Computed values

Task: estimate the DFT (PBE) result for GeSi2O6 in C2 (+1.5% biaxial strain in the (001) plane).
Answer: energy relative to the unstrained structure 1.123 meV atom⁻¹ and avg. in-plane stress (+ = tension) 1.137 GPa

Q: What does GFN1-xTB (tight binding) give for hexagonal close-packed Cu (at a pressure of 9 GPa)?
A: The cell volume per atom is 13 Å3/atom.
In the lab, Cu (Fm-3m) at ambient pressure shows a volume of 11.79 Å³/atom (293 K, diffraction).

Q: What does rigid-ion Morse (force field) give for ordered Sn$_{0.25}$Ge$_{0.5}$Si$_{0.25}$O$_{2}$ in #10 ((001) biaxial strain, ε = -0.5%)?
A: The cell volume per atom is 10 Å3/atom.

Task: estimate the DFT (PBE) result for FeCoNi in #10 (-1.6% uniaxial deformation along [001]).
Answer: distance from iron to the furthest atom in its first coordination sphere 2.552 Å and average lateral strain 0.391 %

Task: estimate the DFT (PBE) result for LiNiAsO$_{4}$ in #82.
Answer: cell volume per atom 13 Å3/atom

Task: estimate the DFT (PBE) result for Cr$_{4}$Hf$_{2}$Si$_{5}$ in #72.
Answer: theoretical lowest unoccupied minus highest occupied band energy on the Brillouin-zone sampling grid (can exceed the band gap, 0 if smaller than 0.1 eV) 0.00 eV

Task: estimate the SevenNet-l3i5 (machine-learned potential) result for monoclinic Ca4PTaS8 in No. 12.
Answer: lowest zone-center optical phonon frequency (negative if imaginary) -332.8 1/cm

Q: What does DFT-LDA give for AgGaTeSe in #6?
A: The density of states N(E) averaged over approximately E$_{F}$ ± 0.2 eV is 0.392 states/eV per atom.

Q: What does DFT (PBEsol) give for Ge$_{11}$Si in #8?
A: The a-axis lattice constant is 17.39 Å, the b lattice parameter is 4.013 Å, the lattice parameter c is 8.025 Å, the density is 5.040 g/cm3, the average nearest-neighbor distance is 2.442 Å and the conventional unit-cell parameter β is 103.3 deg.

Task: estimate the EAM (force field) result for AgPd in #156 ((11-20) biaxial strain, ε = -2.4%).
Answer: cell volume per atom 16 Å3/atom

Q: What does PBE+D3 give for ordered GaSe$_{0.5}$S$_{0.5}$ in #160 (at a pressure of 6 GPa)?
A: The cell volume per atom is 21 Å3/atom.

Task: estimate the PW91 result for Li$_{2}$Be$_{2}$CTe in #99 (at a pressure of 20 GPa).
Answer: density of states N(E) averaged over approximately E$_{F}$ ± 0.2 eV 0.191 states/eV per atom